DFT results

HSE06 hybrid DFT run on rhombohedral Cd5STe4 (R3m, #160), -0.8% uniaxial strain along [1-100] finished: lattice constant a = 4.523 angstrom, c-axis lattice parameter = 55.83 angstrom, mass per unit volume = 5.530 g/cm3, average nearest-neighbor distance = 2.745 angstrom, shortest Cd–X distance (X in the first shell) = 2.548 angstrom, maximum first-shell Cd–neighbour separation r_max = 2.838 angstrom
r2SCAN meta-GGA run on beta-zirconium monosilicide finished: lattice constant a = 3.773 angstrom, b = 9.945 angstrom, c-axis lattice parameter = 3.756 angstrom, mass per unit volume = 5.623 g/cm3, average nearest-neighbor distance = 2.591 angstrom, shortest interatomic distance involving Zr = 2.744 angstrom; vs experimental value: a = 3.764, b = 9.917, c = 3.748 Å (diffraction, on the paper's own axes); ZrSi (phase not stated): density = 5.65 g/cm³ (X-ray)
r2SCAN meta-GGA run on Sc3In3GaN7 (R3m), +0.5% biaxial strain in the (0001) plane finished: lattice constant a = 3.224 angstrom, c-axis lattice parameter = 54.67 angstrom, mass per unit volume = 6.551 g/cm3, average nearest-neighbor distance = 2.255 angstrom, shortest Ga–X distance (X in the first shell) = 2.193 angstrom, maximum first-shell Ga–neighbour separation r_max = 2.196 angstrom
r2SCAN meta-GGA run on orthorhombic In3Pd3Pt3Sc2Zr (Imm2, #44) finished: lattice constant a = 4.638 angstrom, b = 13.92 angstrom, c-axis lattice parameter = 6.552 angstrom, mass per unit volume = 11.23 g/cm3, average nearest-neighbor distance = 2.823 angstrom, shortest Pt–X distance (X in the first shell) = 2.813 angstrom
r2SCAN meta-GGA run on hexagonal PtBaP (P-6m2, #187) finished: lattice constant a = 4.163 angstrom, c-axis lattice parameter = 4.847 angstrom, mass per unit volume = 8.296 g/cm3, average nearest-neighbor distance = 2.740 angstrom
r2SCAN meta-GGA run on cubic Ru2TiGe (Fm-3m, #225) finished: lattice constant a = 6.046 angstrom, mass per unit volume = 9.699 g/cm3, average nearest-neighbor distance = 2.618 angstrom; vs experimental value: a = 6.034 Å (polycrystal, 300 K, powder X-ray diffraction)
r2SCAN meta-GGA run on rutile titanium dioxide (P42/mnm, #136) finished: lattice constant a = 4.597 angstrom, c-axis lattice parameter = 2.954 angstrom, mass per unit volume = 4.250 g/cm3, average nearest-neighbor distance = 1.948 angstrom, shortest O–X distance (X in the first shell) = 1.948 angstrom, maximum first-shell O–neighbour separation r_max = 1.980 angstrom; vs experimental value: a = 4.584, c = 2.953 Å (rutile), density = 4.25 g/cm³ (rutile, synthetic)
HSE06+D3 run on orthorhombic copper(I) dicyanamide (Cmcm, #63), +2% biaxial strain in the (001) plane finished: lattice constant a = 3.649 angstrom, b = 6.344 angstrom, mass per unit volume = 2.389 g/cm3, average nearest-neighbor distance = 1.290 angstrom, shortest N–X distance (X in the first shell) = 1.163 angstrom, maximum first-shell N–neighbour separation r_max = 1.280 angstrom; vs experimental value: CuC2N3 (Cmcm): a = 3.563, b = 6.111, c = 15.259 Å (293 K, powder X-ray diffraction, on the paper's own axes)
r²SCAN+D3(BJ) run on rhombohedral indium monotelluride (R3m, #160), -3% biaxial strain in the (0001) plane finished: lattice constant a = 4.188 angstrom, c-axis lattice parameter = 27.32 angstrom, mass per unit volume = 5.819 g/cm3, average nearest-neighbor distance = 2.796 angstrom, shortest Te–X distance (X in the first shell) = 2.818 angstrom, maximum first-shell Te–neighbour separation r_max = 2.819 angstrom; vs experimental value: unstrained InTe (I4/mcm): density = 6.29 g/cm³ (298 K)
r2SCAN meta-GGA run on CdZnO2 (Pmc21) finished: lattice constant a = 3.382 angstrom, b = 5.991 angstrom, c-axis lattice parameter = 5.473 angstrom, mass per unit volume = 6.282 g/cm3, average nearest-neighbor distance = 2.022 angstrom
DFT (PBEsol) run on tetragonal Heusler Rh2FeSb finished: lattice constant a = 3.986 angstrom, c-axis lattice parameter = 7.301 angstrom, mass per unit volume = 10.98 g/cm3, average nearest-neighbor distance = 2.702 angstrom; vs experimental value: a = 4.067, c = 7.016 Å
DFT (PBEsol) run on D019 Fe3Ga (P63/mmc), +0.8% uniaxial strain along [0001] finished: lattice constant a = 5.085 angstrom, c-axis lattice parameter = 4.145 angstrom, mass per unit volume = 8.489 g/cm3, average nearest-neighbor distance = 2.467 angstrom, shortest Fe–X distance (X in the first shell) = 2.441 angstrom, maximum first-shell Fe–neighbour separation r_max = 2.644 angstrom
r2SCAN meta-GGA run on tetragonal In2Mg6N (P4/mmm, #123) finished: lattice constant a = 4.385 angstrom, c-axis lattice parameter = 8.941 angstrom, mass per unit volume = 3.762 g/cm3, average nearest-neighbor distance = 2.547 angstrom
HSE06 hybrid DFT run on tetragonal ReK2RbO4 (I-4, #82), -0.8% biaxial strain in the (001) plane finished: lattice constant a = 6.226 angstrom, c-axis lattice parameter = 8.187 angstrom, mass per unit volume = 4.331 g/cm3, average nearest-neighbor distance = 2.156 angstrom, shortest Re–X distance (X in the first shell) = 1.807 angstrom, maximum first-shell Re–neighbour separation r_max = 1.807 angstrom
r2SCAN meta-GGA run on orthorhombic Sn2Pb2SSe3 (Pmm2, #25), +0.75% uniaxial strain along [010] finished: lattice constant a = 4.250 angstrom, b = 6.129 angstrom, c-axis lattice parameter = 8.658 angstrom, mass per unit volume = 6.780 g/cm3, average nearest-neighbor distance = 2.905 angstrom, shortest Se–X distance (X in the first shell) = 2.914 angstrom
r2SCAN meta-GGA run on rhombohedral strontium zinc oxide (R-3m, #166), -2% biaxial strain in the (10-10) plane finished: lattice constant a = 3.855 angstrom, c-axis lattice parameter = 17.53 angstrom, mass per unit volume = 4.177 g/cm3, average nearest-neighbor distance = 1.922 angstrom, shortest Sr–X distance (X in the first shell) = 2.493 angstrom, maximum first-shell Sr–neighbour separation r_max = 2.526 angstrom
r2SCAN meta-GGA run on cubic ZnN (F-43m, #216) finished: lattice constant a = 4.523 angstrom, mass per unit volume = 5.698 g/cm3, average nearest-neighbor distance = 1.959 angstrom, average bond length from Zn to its 4 closest atoms = 1.959 angstrom
HSE06 hybrid DFT run on hexagonal TlY2RbS4 (P-6m2, #187) finished: lattice constant a = 4.037 angstrom, c-axis lattice parameter = 15.18 angstrom, mass per unit volume = 4.619 g/cm3, average nearest-neighbor distance = 2.891 angstrom
r2SCAN meta-GGA run on tetragonal Co2CsP2 (I4/mmm, #139), +0.8% uniaxial strain along [001] finished: lattice constant a = 3.665 angstrom, c-axis lattice parameter = 14.71 angstrom, mass per unit volume = 5.256 g/cm3, average nearest-neighbor distance = 2.465 angstrom, shortest P–X distance (X in the first shell) = 2.183 angstrom, maximum first-shell P–neighbour separation r_max = 2.183 angstrom
r2SCAN meta-GGA run on tetragonal Co2MoTi3 (P4/mmm, #123) finished: lattice constant a = 3.042 angstrom, c-axis lattice parameter = 8.982 angstrom, mass per unit volume = 7.143 g/cm3, average nearest-neighbor distance = 2.605 angstrom, average bond length from Mo to its 8 closest atoms = 2.656 angstrom
r2SCAN meta-GGA run on orthorhombic scandium vanadate (Cmcm, #63) finished: lattice constant a = 5.683 angstrom, b = 8.430 angstrom, c-axis lattice parameter = 6.518 angstrom, mass per unit volume = 3.401 g/cm3, average nearest-neighbor distance = 1.767 angstrom; vs experimental value: ScVO4 (I41/amd): density = 3600 kg/m³
r2SCAN meta-GGA run on tetragonal Al4Cu4Mo3V (I4mm, #107), at 8 GPa finished: lattice constant a = 4.366 angstrom, c-axis lattice parameter = 16.70 angstrom, mass per unit volume = 7.312 g/cm3, average nearest-neighbor distance = 2.516 angstrom, shortest V–X distance (X in the first shell) = 2.511 angstrom, maximum first-shell V–neighbour separation r_max = 3.088 angstrom
HSE06 hybrid DFT run on tetragonal platinum(II) sulfide (P42/m, #84), +1.5% biaxial strain in the (001) plane finished: lattice constant a = 6.528 angstrom, c-axis lattice parameter = 6.517 angstrom, mass per unit volume = 10.87 g/cm3, average nearest-neighbor distance = 2.328 angstrom, shortest S–X distance (X in the first shell) = 2.314 angstrom, maximum first-shell S–neighbour separation r_max = 2.366 angstrom; vs experimental value: unstrained PtS (P42/mmc): density = 10.25 g/cm³
r2SCAN meta-GGA run on defect chalcopyrite cadmium indium telluride, at 3 GPa finished: lattice constant a = 6.154 angstrom, c-axis lattice parameter = 12.26 angstrom, mass per unit volume = 6.100 g/cm3, average nearest-neighbor distance = 2.777 angstrom, shortest In–X distance (X in the first shell) = 2.772 angstrom, maximum first-shell In–neighbour separation r_max = 2.789 angstrom; vs experimental value: CdIn2Te4 (defect chalcopyrite, I-4) at ambient pressure: density = 5.9 g/cm³; CdIn2Te4 (thiogallate, I-4) at ambient pressure: a = 6.205, c = 12.4 Å